Calculated properties

crystal  space group  system  functional  remark  result  lab value
SnSeS  P1  +1% biaxial strain in the (001) plane  DFT (LDA)  -  electron effective mass m* 0.27 m₀  -
zinc-blende BAs  -  -  MACE-MPA-0 (machine-learned potential)  -  mean atomic volume 13.9 Å³/atom  volume 13.63 Å³/atom (diffraction)
Co2ZrSi2  I4/mmm  (110) biaxial strain, ε = -3%  SevenNet-l3i5 (machine-learned potential)  -  mean atomic volume 13.2 Å³/atom  -
Al2PAs  P3m1  -  DFT (PBEsol)  -  lowest optical phonon frequency at Γ (imaginary shown as negative) 82.75 cm-1; relative permittivity ε_r (electronic contribution, averaged over directions) 8.952  -
TiZr2TaSi4  Pmm2  -  TPSS  -  density of states N(E) averaged over approximately E_F ± 0.2 eV 0.427 states/eV per atom  -
CsGaSeTe  Pmm2  -  DFT (PBE)  -  mass density 4.279 g/cm^3; average nearest-neighbor distance 2.794 Å; lattice parameter along the a axis 4.138 Å; cell parameter along the b axis 4.393 Å; c-axis lattice parameter 8.734 Å; average Ga-site bond length (4 nearest neighbors) 2.599 Å  -
CuSe  F-43m  -  PBE+D4  -  elastic tensor component C44 15.13 GPa; Poisson's ratio (Voigt–Reuss–Hill average) 0.443; longitudinal sound velocity v_l (polycrystalline) 3.942 km s⁻¹; transverse acoustic velocity v_T in polycrystalline form 1.265 km s⁻¹; θ_D from elastic constants 157.2 K  -
Co3PtNiSi5  P4mm  -  DFT (r2SCAN)  -  density of states N(E) averaged over approximately E_F ± 0.2 eV 0.285 states/eV per atom; near-E_F spin polarization -20.00 %; largest on-site spin moment 0.960 μB  -
HgGa5  P-6m2  -  DFT (PBEsol)  -  mean atomic volume 19.0 Å³/atom  -
Mo2Nb2Se3Te5  -  2D slab  DFT (PBE)  doubtful  work function Φ 4.69 eV  -
B1 SiC  -  (001) biaxial strain, ε = +1%  WC  -  density of states N(E) averaged over approximately E_F ± 0.2 eV 0.148 states/eV per atom  -
Pt2CuAl  I-4m2  -  DFT (PBE)  -  mean atomic volume 14.4 Å³/atom  -
InAlO3  Pm-3m  -  revTPSS  -  mean atomic volume 10.0 Å³/atom  -
TiNiSi2  P4/mmm  +1.5% (110) biaxial strain, out-of-plane dimension fixed  DFT (PBEsol)  -  average nearest-neighbor distance 2.600 Å; minimum first-shell coordination distance d_min of Si 2.600 Å; maximum distance from Si to its first-shell neighbors 2.706 Å  -
K2ZrWSe6  P4/mmm  -  DFT (PBEsol)  -  computed band-gap energy 0.00 eV  -
HfZrGe2O8  I-4m2  -  SevenNet-0 (machine-learned potential)  -  B_0 193 GPa  -
Lu2O2Se  P-3m1  -  DFT (LDA)  -  computed band-gap energy 1.92 eV  -
HfWSi4  P2/c  -  DFT (r2SCAN)  doubtful: it includes the strain energy of another functional's geometry  formation energy per atom -0.31 eV per atom  -
Al5InSb6  P31m  +2% (0001) biaxial strain, out-of-plane dimension fixed  DFT (LDA)  -  computed band-gap energy 0.61 eV  -
Mn8AgO13  R-3  -  PBE+U  -  lattice parameter along the a axis 7.821 Å; c-axis lattice parameter 14.29 Å  -
InB7N4P4  Pmm2  -  PBE+D3(BJ)  -  mean atomic volume 12.8 Å³/atom  -
Sc3InN4  R-3m  -1.5% strain applied along the [1-100] axis  DFT (PBE)  -  computed minimum direct band gap 1.576 eV  -
Mo2C  Pbcn  -3% uniaxial strain along [100]  DFT (PBE)  -  mean atomic volume 12.4 Å³/atom  -
orthorhombic La2TiO5  -  +0.8% strain applied along the [100] axis  r2SCANh  -  computed minimum direct band gap 4.882 eV  -